Relaxed structures from a DFT study of interstitial Ru in ZnS (F-43m)

They can include metastable forms and reference structures, such as a clean host or a free molecule. Learned potentials proposed many of the starting structures, and made any amorphous part.

A periodic cell (RuS27Zn27, charge +2), relaxed in r2SCAN:
55
Lattice="-8.0852 0 8.0852 0 8.0852 8.0852 -8.0852 8.0852 0" pbc="T T T"
Zn -5.391 2.693 2.697
Zn -2.715 5.375 2.697
Zn -5.425 8.086 2.663
Zn -8.088 10.747 2.667
S -4.052 4.026 4.036
S -6.74 6.713 4.027
S -9.446 9.42 4.036
Zn -8.101 8.063 5.323
Zn -2.715 2.694 5.373
Zn -5.391 5.376 5.374
Zn -0.012 5.404 5.412
Zn -2.684 8.074 5.402
Zn -10.641 5.53 5.531
Zn -5.57 10.612 5.544
S -6.737 4.019 6.721
S -4.049 6.711 6.726
S -12.137 9.421 6.727
S -9.448 12.105 6.724
S -9.368 6.776 6.804
S -6.823 9.326 6.803
Zn -5.423 2.66 8.084
Zn -8.096 5.305 8.076
Zn -2.675 5.405 8.075
Zn -10.85 8.063 8.07
Zn -5.348 8.065 8.079
Zn -0.012 8.082 8.075
Zn -2.682 10.747 8.073
Zn -8.097 10.811 8.075
Zn -5.436 13.495 8.079
S -9.371 9.327 9.348
S -9.45 4.021 9.438
S -12.146 6.714 9.432
S -6.821 6.775 9.351
S -14.84 9.411 9.419
S -4.056 9.418 9.427
S -6.744 12.106 9.43
S -9.438 14.819 9.417
S -12.123 12.106 9.511
Zn -5.544 5.536 10.627
Zn -10.629 10.611 10.603
Zn -2.678 8.082 10.744
Zn -8.094 13.496 10.737
Zn -8.094 8.065 10.822
S -9.445 6.71 12.123
S -6.747 9.418 12.117
S -12.137 9.504 12.121
S -14.745 12.107 12.134
Ru -12.139 12.109 12.119
S -9.53 12.104 12.102
S -12.133 14.717 12.125
Zn -5.429 8.083 13.494
Zn -8.102 10.746 13.49
S -12.156 12.104 14.729
S -9.442 9.41 14.816
S -14.84 14.818 14.819

A periodic cell (RuS27Zn27, charge +4), relaxed in r2SCAN with forces of up to 0.16 eV/Å left:
55
Lattice="-8.0852 0 8.0852 0 8.0852 8.0852 -8.0852 8.0852 0" pbc="T T T"
Zn -0.149 0.149 0.128
Zn -2.465 2.45 0.235
Zn -5.389 5.395 0.238
Zn -2.576 0.147 2.554
Zn -0.151 2.588 2.552
Zn -5.375 2.733 2.737
Zn -8.04 5.379 2.745
Zn -2.738 5.372 2.74
Zn -5.385 8.041 2.739
S -4.028 4.017 4.077
S -6.72 6.713 4.063
S -9.41 9.413 4.077
Zn -5.366 0.353 5.414
Zn -8.047 2.731 5.408
Zn -10.545 5.4 5.393
Zn -5.386 5.377 5.4
Zn -0.337 5.386 5.425
Zn -8.041 8.04 5.4
Zn -2.744 8.036 5.399
Zn -5.394 10.549 5.39
Zn -10.778 10.788 5.4
S -6.71 4.017 6.756
S -9.394 6.746 6.781
S -4.029 6.693 6.753
S -12.057 9.444 6.812
S -6.748 9.389 6.771
S -9.436 12.059 6.808
Zn -8.046 5.372 8.047
Zn -5.382 8.037 8.039
Zn -10.734 8.065 8.136
Zn -8.049 10.74 8.133
Zn -13.471 10.786 8.088
Zn -10.786 13.464 8.086
S -9.454 4.085 9.416
S -6.772 6.759 9.414
S -9.423 9.428 9.448
S -4.095 9.428 9.419
S -12.064 12.056 9.432
S -12.09 6.744 9.474
S -14.796 9.416 9.461
S -6.741 12.091 9.476
S -9.418 14.782 9.454
Zn -5.374 5.374 10.443
Zn -8.101 8.102 10.767
Zn -10.739 10.739 10.822
S -9.452 6.756 12.097
S -12.101 9.388 12.122
S -6.765 9.444 12.102
S -9.394 12.09 12.128
S -12.058 14.806 12.149
S -14.787 12.066 12.16
Ru -13.775 13.789 13.179
S -12.458 12.458 14.494
S -9.451 9.428 14.774
S -14.809 14.802 14.901

A periodic cell (RuS27Zn27, charge +4, atomic moments summing to 1.7 μB), relaxed in r2SCAN:
55
Lattice="-8.0852 0 8.0852 0 8.0852 8.0852 -8.0852 8.0852 0" pbc="T T T"
Zn -0.112 0.189 0.146
Zn -2.482 2.498 0.216
Zn -5.402 5.383 0.216
Zn -2.55 0.19 2.586
Zn -0.095 2.61 2.604
Zn -5.392 2.745 2.711
Zn -8.071 5.398 2.714
Zn -2.734 5.375 2.727
Zn -5.39 8.027 2.72
S -6.735 6.708 4.048
S -4.05 4.03 4.054
S -9.396 9.45 4.101
Zn -5.393 0.372 5.388
Zn -8.076 2.747 5.39
Zn -2.705 2.743 5.394
Zn -10.57 5.385 5.379
Zn -5.39 5.386 5.395
Zn -0.236 5.375 5.4
Zn -8.065 8.023 5.397
Zn -2.705 8.012 5.401
Zn -5.399 10.434 5.387
S -6.731 4.028 6.734
S -4.037 6.703 6.748
S -9.438 6.733 6.768
S -6.768 9.337 6.792
S -12.085 9.472 6.784
S -9.434 12.09 6.787
Zn -8.059 5.375 8.048
Zn -5.39 2.743 8.079
Zn -2.702 5.396 8.081
Zn -5.382 8.012 8.08
Zn -10.775 8.084 8.099
Zn -8.09 10.729 8.095
S -9.424 4.075 9.446
S -12.103 6.732 9.437
S -6.779 6.731 9.432
S -9.444 9.413 9.426
S -4.086 9.437 9.422
S -12.083 12.091 9.434
S -6.777 12.094 9.438
S -9.428 14.82 9.441
S -14.771 9.451 9.473
Zn -5.384 5.378 10.546
Zn -8.119 8.093 10.753
Zn -10.776 10.728 10.778
S -9.436 6.731 12.094
S -12.079 9.338 12.102
S -6.794 9.469 12.078
S -9.435 12.094 12.09
S -12.091 14.861 12.091
S -14.712 12.091 12.242
Ru -13.551 13.727 13.406
S -12.347 12.214 14.607
S -9.448 9.437 14.782
S -14.863 14.863 14.869

A periodic cell (RuS27Zn27), relaxed in r2SCAN:
55
Lattice="-8.0852 0 8.0852 0 8.0852 8.0852 -8.0852 8.0852 0" pbc="T T T"
Zn -2.61 0.291 2.608
Zn -5.47 7.811 2.618
Zn -5.419 2.752 2.67
S -4.042 4.04 4.045
S -6.834 6.601 4.058
S -9.336 9.558 4.059
Zn -10.878 5.8 5.297
Zn -8.089 8.083 5.348
Zn -5.323 10.376 5.322
Zn -2.671 2.749 5.418
Zn -5.418 5.346 5.421
Zn -5.48 0.293 5.477
Zn -2.614 7.813 5.473
S -9.428 6.781 6.742
S -6.772 4.006 6.777
S -4.052 6.601 6.837
S -6.751 9.363 6.758
S -12.113 9.559 6.838
S -9.398 12.154 6.776
Zn -8.084 0.004 8.086
Zn -8.086 5.399 8.087
Zn -10.824 8.081 8.083
Zn -5.344 8.081 8.092
Zn -8.086 10.775 8.086
Zn -13.485 10.842 8.229
Zn -10.765 13.416 8.227
S -12.116 6.601 9.34
S -4.057 9.563 9.336
S -9.394 4.005 9.402
S -6.74 6.781 9.433
S -9.418 9.365 9.419
S -6.777 12.157 9.401
S -14.792 9.359 9.468
S -9.461 14.887 9.463
S -12.112 12.116 9.63
Zn -10.751 5.347 10.755
Zn -8.083 8.082 10.825
Zn -16.028 10.842 10.776
Zn -8.23 13.417 10.772
Zn -5.291 5.785 10.867
Zn -10.848 10.376 10.856
S -9.334 6.602 12.121
S -12.128 8.891 12.132
S -6.839 9.563 12.115
S -14.625 12.115 12.145
Ru -12.122 12.12 12.136
S -9.626 12.11 12.114
S -12.134 15.38 12.125
Zn -8.228 10.846 13.488
Zn -16.03 13.413 13.49
S -12.139 12.119 14.631
S -9.463 9.36 14.797
S -14.794 14.884 14.795
Zn -10.77 10.848 16.031
Zn -13.491 13.415 16.033

A periodic cell (RuS27Zn27, atomic moments summing to 1.9 μB), relaxed in r2SCAN:
55
Lattice="-8.0852 0 8.0852 0 8.0852 8.0852 -8.0852 8.0852 0" pbc="T T T"
Zn -0.003 0.001 0.001
Zn -2.691 2.69 0.004
Zn -5.398 5.399 0.005
Zn -2.687 0.01 2.689
Zn -5.394 2.697 2.697
Zn -8.081 5.396 2.689
Zn -2.696 5.391 2.698
Zn -5.399 8.082 2.692
Zn -8.088 10.773 2.693
S -4.04 4.031 4.044
S -6.735 6.727 4.047
S -9.434 9.431 4.046
Zn -5.396 0.007 5.401
Zn -8.082 2.693 5.394
Zn -5.388 5.388 5.388
Zn -0.006 5.398 5.4
Zn -8.084 8.088 5.356
Zn -2.689 8.08 5.399
Zn -10.78 10.782 5.393
Zn -10.687 5.501 5.486
Zn -5.487 10.686 5.485
S -6.732 4.034 6.736
S -4.044 6.726 6.737
S -12.127 9.431 6.74
S -9.432 12.118 6.74
S -9.384 6.773 6.787
S -6.776 9.382 6.783
Zn -5.394 2.691 8.084
Zn -8.086 5.346 8.088
Zn -2.687 5.397 8.081
Zn -10.818 8.084 8.087
Zn -5.35 8.087 8.088
Zn -8.085 10.811 8.089
S -9.437 4.031 9.442
S -12.128 6.729 9.441
S -6.783 6.775 9.388
S -14.825 9.423 9.431
S -9.393 9.379 9.395
S -4.042 9.433 9.44
S -12.124 12.127 9.386
S -6.735 12.121 9.435
S -9.429 14.819 9.434
Zn -5.487 5.494 10.686
Zn -10.686 10.688 10.685
Zn -8.085 8.086 10.82
S -9.435 6.729 12.13
S -12.126 9.375 12.13
S -6.734 9.429 12.133
S -14.873 12.126 12.134
Ru -12.127 12.148 12.131
S -9.385 12.127 12.128
S -12.127 14.874 12.128
S -9.428 9.426 14.826
S -14.827 14.822 14.828
S -12.131 12.125 14.874

A periodic cell (RuS27Zn27, charge -2), relaxed in r2SCAN with forces of up to 0.13 eV/Å left:
55
Lattice="-8.0852 0 8.0852 0 8.0852 8.0852 -8.0852 8.0852 0" pbc="T T T"
Zn -2.575 0.068 2.582
S -3.994 3.997 4.005
S -6.718 6.656 3.993
S -9.347 9.412 4.014
Zn -5.345 0.003 5.342
Zn -10.703 5.458 5.271
Zn -8.067 7.993 5.347
Zn -5.354 5.351 5.361
Zn -10.732 10.743 5.368
Zn -5.532 10.562 5.526
S -6.706 4.001 6.709
S -9.398 6.719 6.716
S -3.988 6.662 6.726
S -12.079 9.399 6.721
S -9.368 12.066 6.715
S -6.811 9.257 6.814
Zn -8.062 5.366 8.066
Zn -5.334 8.011 8.073
Zn -10.689 8.096 8.116
Zn -8.142 10.659 8.143
Zn -13.411 10.773 8.062
Zn -10.711 13.401 8.058
S -9.384 3.977 9.399
S -12.088 6.719 9.422
S -6.707 6.727 9.393
S -14.756 9.373 9.385
S -3.999 9.427 9.358
S -12.061 12.093 9.36
S -6.712 12.066 9.375
S -9.363 14.793 9.37
S -9.497 9.447 9.5
Zn -10.718 5.367 10.724
Zn -5.26 5.456 10.686
Zn -8.111 8.095 10.689
Zn -16.089 10.712 10.721
Zn -5.363 10.749 10.74
Zn -8.059 13.398 10.716
Zn -13.429 8.018 10.751
Zn -11.665 11.473 11.655
S -15.039 12.321 11.853
S -12.027 15.034 12.017
S -9.419 6.726 12.095
S -6.72 9.405 12.084
S -9.37 12.102 12.069
S -12.198 9.251 12.197
Ru -13.144 12.802 13.135
Zn -10.752 8.028 13.432
Zn -8.066 10.781 13.408
Zn -16.155 13.447 13.447
S -9.38 9.381 14.76
S -14.784 14.81 14.786
S -11.88 12.297 15.036
Zn -10.705 10.728 16.099
Zn -16.116 16.159 16.115
Zn -13.449 13.449 16.161

A periodic cell (RuS27Zn27, charge -1, atomic moments summing to 0.9 μB), relaxed in r2SCAN with forces of up to 0.19 eV/Å left:
55
Lattice="-8.0852 0 8.0852 0 8.0852 8.0852 -8.0852 8.0852 0" pbc="T T T"
Zn -2.606 0.04 2.609
Zn -5.36 8.018 2.658
S -4 4 4.006
S -6.72 6.66 3.994
S -9.366 9.409 4.013
Zn -10.612 5.436 5.308
Zn -8.059 8.009 5.337
Zn -5.352 0.036 5.352
Zn -5.354 5.355 5.359
Zn -2.658 8.023 5.363
Zn -10.738 10.756 5.367
Zn -5.505 10.497 5.486
S -6.704 4.008 6.711
S -9.384 6.748 6.732
S -3.99 6.664 6.728
S -12.076 9.407 6.718
S -9.369 12.073 6.71
S -6.808 9.279 6.81
Zn -13.425 10.761 8.05
Zn -10.674 2.629 8.058
Zn -13.453 5.38 8.091
Zn -8.049 5.378 8.053
Zn -5.331 8.018 8.064
Zn -10.693 8.125 8.127
Zn -8.142 10.68 8.143
Zn -10.708 13.407 8.055
S -9.393 4.016 9.399
S -12.087 6.725 9.415
S -6.724 6.75 9.387
S -14.766 9.379 9.388
S -4.003 9.416 9.371
S -12.071 12.087 9.357
S -6.707 12.073 9.374
S -9.381 14.792 9.385
S -9.496 9.472 9.5
Zn -5.301 5.431 10.61
Zn -8.061 2.621 10.678
Zn -10.742 5.381 10.746
Zn -8.122 8.125 10.694
Zn -5.364 10.757 10.742
Zn -8.055 13.407 10.711
Zn -11.601 11.451 11.601
S -15.014 12.272 11.877
S -9.411 6.729 12.092
S -6.717 9.41 12.082
S -9.358 12.093 12.077
S -12.06 14.952 12.061
S -12.177 9.258 12.177
Ru -13.123 12.768 13.123
Zn -8.05 10.767 13.426
Zn -8.088 5.378 13.451
S -9.382 9.382 14.769
S -14.786 14.814 14.786
S -11.886 12.27 15.013
Zn -16.128 16.152 16.129

A periodic cell (RuS27Zn27, charge +1, atomic moments summing to 0.9 μB), relaxed in r2SCAN:
55
Lattice="-8.0852 0 8.0852 0 8.0852 8.0852 -8.0852 8.0852 0" pbc="T T T"
Zn -2.665 2.639 0.122
Zn -5.443 5.41 0.113
Zn -2.699 5.393 2.719
S -4.051 4.022 4.034
S -6.767 6.729 4
S -9.421 9.397 4.016
Zn -2.692 2.672 5.346
Zn -5.413 5.395 5.339
Zn -8.09 8.066 5.348
Zn -10.75 5.438 5.635
Zn -5.463 10.723 5.652
S -6.784 4.034 6.657
S -4.061 6.754 6.664
S -12.126 9.377 6.669
S -9.405 12.096 6.669
S -9.39 6.756 6.792
S -6.793 9.356 6.796
Zn -5.443 2.643 7.945
Zn -2.669 5.411 7.947
Zn -8.098 5.314 8.077
Zn -10.844 8.063 8.072
Zn -5.349 8.067 8.079
Zn -0.011 8.084 8.077
Zn -8.094 10.81 8.077
S -12.146 12.11 9.221
S -6.799 6.756 9.36
S -14.817 9.428 9.392
S -9.396 9.355 9.356
S -9.458 14.796 9.381
S -9.406 4.027 9.499
S -12.138 6.754 9.487
S -4.06 9.371 9.492
S -6.787 12.098 9.489
Zn -5.445 5.439 10.52
Zn -10.736 10.715 10.497
Zn -13.5 8.142 10.788
Zn -8.103 8.065 10.802
Zn -16.108 10.753 10.792
Zn -5.412 10.757 10.806
Zn -8.169 13.479 10.775
Zn -10.766 16.099 10.784
S -9.426 6.726 12.146
S -6.768 9.395 12.133
S -12.137 9.538 12.124
S -14.714 12.107 12.141
Ru -12.141 12.118 12.117
S -9.566 12.098 12.105
S -12.139 14.695 12.125
Zn -8.161 10.753 13.447
Zn -10.772 8.137 13.452
Zn -16.117 13.486 13.47
Zn -13.508 16.108 13.459
S -9.457 9.432 14.846
S -14.816 14.801 14.858
S -12.131 12.107 15.017

A periodic cell (RuS27Zn27, charge +3, atomic moments summing to 0.9 μB), relaxed in r2SCAN:
55
Lattice="-8.0852 0 8.0852 0 8.0852 8.0852 -8.0852 8.0852 0" pbc="T T T"
Zn -0.032 2.643 2.648
Zn -5.443 8.075 2.645
Zn -5.389 2.697 2.698
Zn -2.715 5.371 2.702
S -4.057 4.029 4.032
S -6.736 6.714 4.033
S -9.455 9.419 4.042
Zn -8.11 8.061 5.316
Zn -2.722 2.705 5.366
Zn -5.386 5.371 5.373
Zn -0.027 5.417 5.426
Zn -10.63 5.544 5.53
Zn -5.617 10.632 5.586
S -6.738 4.027 6.72
S -4.045 6.717 6.718
S -12.131 9.421 6.719
S -9.447 12.103 6.727
S -9.363 6.776 6.811
S -6.831 9.305 6.816
Zn -5.442 2.644 8.058
Zn -8.094 5.302 8.079
Zn -2.66 5.419 8.063
Zn -10.856 8.061 8.062
Zn -5.335 8.056 8.089
Zn -0.009 8.084 8.077
Zn -2.671 10.738 8.087
Zn -8.097 10.818 8.077
Zn -5.447 13.507 8.095
S -6.822 6.776 9.348
S -9.361 9.306 9.343
S -9.454 4.027 9.434
S -12.139 6.715 9.437
S -14.841 9.417 9.418
S -4.061 9.421 9.428
S -6.744 12.103 9.428
S -9.436 14.816 9.419
S -12.125 12.086 9.53
Zn -5.551 5.543 10.625
Zn -10.576 10.638 10.566
Zn -2.669 8.097 10.729
Zn -8.077 13.506 10.727
Zn -8.084 8.056 10.834
S -9.453 6.717 12.126
S -6.743 9.419 12.11
S -12.143 9.568 12.118
S -14.736 12.085 12.13
Ru -12.14 12.059 12.122
S -9.539 12.092 12.108
S -12.135 14.693 12.124
Zn -10.753 8.087 13.502
Zn -5.444 8.097 13.504
Zn -8.081 10.736 13.499
S -12.155 12.091 14.708
S -9.433 9.42 14.822
S -14.84 14.815 14.82

A periodic cell (RuS27Zn27, charge +3, atomic moments summing to 2.7 μB), relaxed in r2SCAN with forces of up to 0.12 eV/Å left:
55
Lattice="-8.0852 0 8.0852 0 8.0852 8.0852 -8.0852 8.0852 0" pbc="T T T"
Zn -2.654 2.628 0.13
Zn -5.449 5.428 0.136
Zn -2.708 5.38 2.725
Zn -5.449 8.114 2.668
Zn -8.066 10.72 2.679
S -4.057 4.023 4.029
S -6.759 6.734 4.018
S -9.428 9.399 4.03
Zn -2.709 2.684 5.335
Zn -5.401 5.384 5.335
Zn -8.097 8.067 5.337
Zn -10.723 5.49 5.689
Zn -5.518 10.704 5.717
S -6.784 4.039 6.654
S -4.069 6.76 6.656
S -12.122 9.377 6.661
S -9.411 12.089 6.665
S -9.363 6.776 6.821
S -6.814 9.329 6.822
Zn -5.461 2.625 7.923
Zn -2.654 5.44 7.921
Zn -8.088 5.298 8.084
Zn -10.859 8.067 8.069
Zn -5.335 8.06 8.089
Zn -8.095 10.828 8.075
Zn -8.091 16.155 8.081
S -12.138 12.105 9.232
S -6.814 6.77 9.348
S -9.371 9.332 9.338
S -14.822 9.432 9.387
S -9.463 14.79 9.386
S -9.407 4.032 9.498
S -12.126 6.756 9.492
S -4.066 9.376 9.489
S -6.779 12.089 9.488
Zn -10.689 10.704 10.418
Zn -5.471 5.456 10.479
Zn -8.113 13.521 10.741
Zn -8.095 8.061 10.81
Zn -5.405 10.761 10.812
Zn -10.734 16.14 10.751
S -9.438 6.735 12.132
S -6.77 9.398 12.127
S -12.143 9.594 12.124
Ru -12.133 12.075 12.105
S -9.627 12.109 12.108
S -12.121 14.629 12.134
S -14.669 12.089 12.159
Zn -8.088 5.443 13.503
Zn -10.743 8.117 13.488
Zn -5.455 8.055 13.487
Zn -8.133 10.724 13.482
S -9.449 9.427 14.86
S -14.81 14.789 14.852
S -12.13 12.105 14.971

A periodic cell (RuS27Zn27, atomic moments summing to 1.8 μB), relaxed in r2SCAN with forces of up to 0.24 eV/Å left:
55
Lattice="-8.0852 0 8.0852 0 8.0852 8.0852 -8.0852 8.0852 0" pbc="T T T"
Zn -5.356 2.709 2.652
Zn -8.069 5.385 2.695
Zn -10.777 8.093 2.704
S -6.734 6.753 4.033
S -9.419 9.433 4.036
S -3.993 4.107 4.079
Ru -5.67 2.252 5.198
Zn -5.37 5.488 5.404
Zn -8.079 8.097 5.387
Zn -10.694 10.814 5.402
S -9.432 6.718 6.705
S -6.729 9.425 6.743
S -6.693 4.128 6.775
S -4.01 6.773 6.766
S -12.006 9.514 6.808
S -9.39 12.158 6.763
Zn -8.128 5.396 8.091
Zn -10.793 8.016 8.064
Zn -5.385 8.101 8.099
Zn -13.449 10.801 8.113
Zn -8.076 10.78 8.095
Zn -2.698 10.77 8.08
Zn -5.388 13.449 8.069
Zn -10.754 13.502 8.098
S -9.432 4.017 9.431
S -12.148 6.715 9.423
S -6.729 6.689 9.394
S -14.807 9.428 9.407
S -9.491 9.412 9.358
S -4.019 9.431 9.435
S -12.091 12.148 9.444
S -6.721 12.135 9.422
S -9.408 14.833 9.452
Zn -8.255 7.914 10.607
Zn -10.77 5.399 10.744
Zn -13.471 8.096 10.77
Zn -16.153 10.766 10.765
Zn -10.769 10.771 10.766
Zn -13.469 13.461 10.765
S -7.045 9.417 11.772
S -9.457 6.69 12.136
S -12.114 9.42 12.123
S -14.816 12.113 12.113
S -9.45 12.14 12.115
S -12.114 14.786 12.107
Zn -13.51 16.022 13.432
Zn -10.767 8.096 13.474
Zn -13.474 10.771 13.463
Zn -8.166 10.797 13.486
Zn -16.154 13.46 13.462
Zn -10.787 13.46 13.461
S -9.432 9.429 14.838
S -12.122 12.104 14.811
S -14.825 14.78 14.83
Zn -16.157 16.168 16.157

A periodic cell (RuS64Zn64, charge +2), relaxed in r2SCAN:
129
Lattice="-10.7802 0 10.7802 0 10.7802 10.7802 -10.7802 10.7802 0" pbc="T T T"
Zn -0.017 0.027 0.015
Zn -2.681 2.687 0.014
Zn -2.68 0.027 2.677
Zn -5.386 2.703 2.699
Zn -0.015 2.688 2.68
Zn -8.083 5.398 2.707
Zn -2.698 5.391 2.698
Zn -10.777 8.097 2.699
Zn -5.392 8.085 2.706
Zn -8.09 10.781 2.698
S -4.04 4.044 4.04
S -6.737 6.74 4.046
S -9.433 9.437 4.043
S -12.126 12.132 4.05
Zn -8.082 2.712 5.393
Zn -2.7 2.703 5.385
Zn -10.769 5.398 5.392
Zn -5.388 5.393 5.388
Zn -8.086 8.09 5.389
Zn -2.707 8.086 5.391
Zn -10.777 10.781 5.386
Zn -5.393 10.774 5.392
S -6.738 4.05 6.737
S -9.43 6.74 6.738
S -4.046 6.74 6.737
S -12.135 9.421 6.737
S -6.738 9.432 6.737
S -14.836 12.123 6.737
S -9.419 12.138 6.736
S -12.122 14.838 6.736
Zn -10.776 2.703 8.089
Zn -5.394 2.712 8.081
Zn -8.088 5.393 8.087
Zn -2.707 5.398 8.082
Zn -10.77 8.085 8.083
Zn -5.39 8.09 8.085
Zn -13.438 10.823 8.056
Zn -8.083 10.774 8.083
Zn -2.699 10.78 8.087
Zn -10.821 13.44 8.056
Zn -16.004 8.267 8.25
Zn -8.262 16.016 8.26
S -9.435 4.044 9.435
S -12.136 6.738 9.42
S -6.738 6.74 9.429
S -9.435 9.437 9.434
S -4.043 9.438 9.432
S -17.519 12.123 9.419
S -12.128 12.129 9.439
S -6.734 12.139 9.419
S -14.822 14.823 9.434
S -12.121 17.524 9.42
S -14.727 9.529 9.529
S -9.527 14.728 9.528
Zn -8.091 2.703 10.775
Zn -10.777 5.391 10.777
Zn -5.393 5.398 10.768
Zn -13.436 8.061 10.82
Zn -8.084 8.086 10.768
Zn -2.699 8.097 10.776
Zn -16.2 10.823 10.818
Zn -10.776 10.78 10.776
Zn -5.388 10.78 10.776
Zn -8.056 13.44 10.82
Zn -13.48 13.484 10.775
Zn -10.819 16.204 10.818
S -12.128 4.053 12.127
S -14.835 6.738 12.12
S -9.42 6.739 12.135
S -17.519 9.421 12.121
S -12.128 9.441 12.128
S -6.737 9.421 12.136
S -20.206 12.132 12.129
S -14.817 12.129 12.127
S -9.438 12.129 12.129
S -4.052 12.132 12.125
S -17.52 14.838 12.133
S -12.128 14.82 12.128
S -6.736 14.838 12.121
S -14.835 17.523 12.135
S -9.421 17.523 12.121
S -12.128 20.211 12.127
Zn -10.82 8.061 13.435
Zn -8.057 10.823 13.437
Zn -16.2 13.44 13.434
Zn -13.437 16.204 13.436
Zn -13.48 10.78 13.479
Zn -10.776 13.484 13.479
Zn -18.887 16.154 13.483
Zn -16.146 18.895 13.483
S -9.528 9.528 14.727
S -14.727 14.727 14.727
S -12.12 6.739 14.836
S -14.821 9.437 14.82
S -17.521 12.137 14.836
S -12.127 12.129 14.816
S -6.737 12.123 14.836
S -20.223 14.817 14.813
S -9.434 14.823 14.821
S -12.135 17.523 14.835
S -14.81 20.23 14.809
S -17.516 17.52 14.931
Zn -8.249 8.267 16.005
Zn -15.996 16.015 15.993
Zn -5.366 10.778 16.145
Zn -18.887 13.492 16.148
Zn -21.552 16.154 16.149
Zn -13.483 18.896 16.145
Zn -10.818 10.823 16.198
Zn -13.435 13.44 16.199
S -12.12 9.421 17.519
S -14.837 12.139 17.521
S -9.42 12.123 17.518
S -12.134 14.838 17.519
S -17.52 14.942 17.516
S -20.104 17.521 17.518
Ru -17.517 17.524 17.518
S -14.931 17.522 17.515
S -17.517 20.112 17.519
Zn -8.11 10.778 18.889
Zn -16.151 13.494 18.885
Zn -13.485 16.154 18.885
Zn -21.552 18.895 18.889
S -17.521 17.523 20.104
S -12.13 12.132 20.204
S -14.813 14.816 20.223
S -20.227 20.23 20.226
Zn -16.151 16.154 21.55
Zn -18.891 18.896 21.553

A periodic cell (RuS64Zn64, atomic moments summing to 1.9 μB), relaxed in r2SCAN:
129
Lattice="-10.7802 0 10.7802 0 10.7802 10.7802 -10.7802 10.7802 0" pbc="T T T"
Zn -0.001 0.002 0.001
Zn -2.694 2.695 0.001
Zn -5.388 5.388 0.001
Zn -8.089 8.09 0.001
Zn -2.694 0.002 2.694
Zn -5.387 2.696 2.694
Zn -0.002 2.695 2.693
Zn -8.084 5.393 2.694
Zn -2.695 5.388 2.695
Zn -10.78 8.089 2.695
Zn -5.391 8.085 2.694
Zn -8.088 10.781 2.695
S -4.043 4.042 4.043
S -6.737 6.737 4.043
S -9.432 9.431 4.044
S -12.128 12.126 4.042
Zn -5.386 0.006 5.385
Zn -8.084 2.697 5.391
Zn -2.695 2.696 5.386
Zn -10.781 5.393 5.391
Zn -5.39 5.391 5.39
Zn -0.003 5.387 5.387
Zn -13.473 8.09 5.386
Zn -8.085 8.086 5.39
Zn -2.694 8.085 5.391
Zn -10.78 10.781 5.387
Zn -5.391 10.782 5.391
Zn -8.089 13.475 5.387
S -6.738 4.043 6.738
S -9.432 6.736 6.737
S -4.043 6.737 6.737
S -12.123 9.435 6.736
S -6.737 9.431 6.737
S -14.82 12.133 6.735
S -9.435 12.121 6.735
S -12.134 14.819 6.735
Zn -8.089 0.005 8.089
Zn -10.78 2.697 8.088
Zn -5.391 2.697 8.084
Zn -13.474 5.389 8.087
Zn -8.085 5.392 8.085
Zn -2.695 5.393 8.084
Zn -10.781 8.085 8.083
Zn -5.391 8.086 8.085
Zn -0.003 8.09 8.089
Zn -13.456 10.804 8.069
Zn -8.084 10.781 8.083
Zn -2.695 10.781 8.088
Zn -10.799 13.46 8.069
Zn -5.387 13.475 8.088
Zn -16.067 8.199 8.189
Zn -8.189 16.071 8.187
S -9.432 4.042 9.432
S -12.123 6.734 9.435
S -6.737 6.736 9.432
S -9.429 9.428 9.429
S -4.043 9.431 9.432
S -17.52 12.133 9.435
S -12.126 12.128 9.441
S -6.736 12.121 9.435
S -14.826 14.825 9.429
S -12.133 17.519 9.435
S -14.767 9.488 9.489
S -9.485 14.769 9.486
Zn -8.088 2.697 10.78
Zn -10.781 5.389 10.78
Zn -5.391 5.393 10.781
Zn -13.457 8.071 10.799
Zn -8.084 8.085 10.78
Zn -2.695 8.09 10.78
Zn -16.186 10.804 10.8
Zn -10.775 10.776 10.774
Zn -5.387 10.781 10.78
Zn -13.48 13.483 10.775
Zn -8.069 13.459 10.798
Zn -10.799 16.188 10.798
S -12.128 4.041 12.128
S -14.82 6.734 12.132
S -9.435 6.734 12.123
S -17.52 9.435 12.133
S -12.128 9.441 12.127
S -6.736 9.435 12.123
S -20.213 12.126 12.128
S -14.814 12.128 12.129
S -9.441 12.128 12.127
S -4.041 12.126 12.128
S -17.52 14.82 12.122
S -12.128 14.816 12.128
S -6.735 14.82 12.133
S -14.82 17.519 12.122
S -9.435 17.52 12.133
S -12.127 20.213 12.128
Zn -8.088 5.388 13.473
Zn -10.801 8.071 13.455
Zn -5.386 8.09 13.472
Zn -13.482 10.776 13.481
Zn -8.07 10.803 13.455
Zn -16.187 13.459 13.457
Zn -10.775 13.483 13.48
Zn -13.457 16.188 13.457
S -12.132 6.734 14.82
S -14.827 9.427 14.827
S -9.489 9.488 14.767
S -17.521 12.122 14.821
S -12.129 12.128 14.814
S -6.736 12.133 14.82
S -20.216 14.819 14.819
S -14.77 14.768 14.77
S -9.429 14.826 14.826
S -17.517 17.518 14.783
S -12.122 17.52 14.82
S -14.82 20.215 14.82
Zn -8.191 8.194 16.065
Zn -16.068 16.071 16.066
Zn -10.8 10.804 16.186
Zn -13.457 13.459 16.186
S -12.133 9.435 17.52
S -14.82 12.121 17.52
S -9.435 12.133 17.52
S -17.517 14.784 17.518
S -12.122 14.82 17.52
S -20.253 17.518 17.519
Ru -17.518 17.532 17.518
S -14.784 17.519 17.517
S -17.518 20.255 17.517
S -12.127 12.127 20.214
S -14.819 14.819 20.216
S -20.216 20.216 20.216
S -17.519 17.518 20.251
